Simulation summary

[DFT-r2SCAN] LaNb4O6 (space group P4/mmm): theoretical bandgap energy = 0.00 eV
[DFT-r2SCAN] KNaSiF6 (potassium sodium hexafluorosilicate) (space group Pnma): theoretical bandgap energy = 8.25 eV
[DFT-r2SCAN] Mg2CoH5 (space group P4/nmm): theoretical bandgap energy = 0.39 eV [measured: band gap 2.0 eV (empty Mg p-states to valence band edge, X-ray absorption and emission)]
[DFT-r2SCAN] Ag2CdS3SiTe (space group Cm): theoretical bandgap energy = 0.96 eV
[r²SCAN+rVV10] BiO(NO3) (bismuthyl nitrate) (space group Aem2): theoretical bandgap energy = 3.34 eV
[r²SCAN+rVV10] USnTe (space group P4/nmm): theoretical bandgap energy = 0.00 eV
[DFT-r2SCAN] LaY3V4O16 (space group C222): theoretical bandgap energy = 3.36 eV
[DFT-r2SCAN] NaInO2 (space group R-3m): theoretical bandgap energy = 2.69 eV [measured: band gap 3.9 eV (rhombohedral delafossite, powder, diffuse reflectance spectroscopy)]
[DFT-r2SCAN] InP3O9 (indium metaphosphate) (space group Cc): theoretical bandgap energy = 5.42 eV [measured: InP3O9 (phase not stated): band gap 5.6 eV]
[r²SCAN+rVV10] KCeS2 (space group R-3m): theoretical bandgap energy = 0.80 eV
[r²SCAN+rVV10] Cs2AgCl3 (space group Pnma): theoretical bandgap energy = 3.55 eV
[r²SCAN+U] Bi2FeTiO6 (space group P1): theoretical bandgap energy = 1.85 eV
[DFT-r2SCAN] BCa3O3Sb (space group P6_3/mmc): theoretical bandgap energy = 2.55 eV
[r²SCAN+U] La4Ni3O8 (space group I4/mmm): theoretical bandgap energy = 0.96 eV
[DFT-r2SCAN] Mo2N6Sr3 (space group Imm2): theoretical bandgap energy = 1.43 eV
[DFT-r2SCAN] Cd5OS4 (space group I-4m2): theoretical bandgap energy = 1.17 eV
[DFT-r2SCAN] Ag2GeS3SeSr (space group P1): theoretical bandgap energy = 0.72 eV
[DFT-r2SCAN] WN2 (tungsten dinitride) (space group Fd-3m): theoretical bandgap energy = 0.96 eV
[r²SCAN+rVV10] As3Cd4Cs (space group P4/mmm): theoretical bandgap energy = 0.61 eV
[DFT-r2SCAN] Mg2Ni3P (space group R-3m): theoretical bandgap energy = 0.00 eV
[DFT-r2SCAN] Ca4O10Ti3 (space group I4/mmm): theoretical bandgap energy = 2.29 eV
[DFT-r2SCAN] LuPPt (space group P-6m2): theoretical bandgap energy = 0.00 eV
[r²SCAN+rVV10] CdMg4Te5 (space group P3m1): theoretical bandgap energy = 2.13 eV
[r²SCAN+U] O6TiV2 (space group Cm): theoretical bandgap energy = 1.10 eV